Computed values

formula, space group, method, cell volume per atom [Å³/atom], observed
Zr3ZnS, "Cmcm, no. 63", DFT (r2SCAN), 19.7, -
B3 magnesium monosulfide, -, DFT (r2SCAN), 22.7, MgS (Fm-3m): volume 17.61 Å³/atom (diffraction)